DFT results

compound & symmetry & theory & V/N [Å³ per atom] & measured \\
\hline
Ca$_{2}$Ir$_{3}$Al$_{9}$ & Cmcm & r2SCAN & 16.9 & volume 16.87 Å³/atom (293 K, diffraction) \\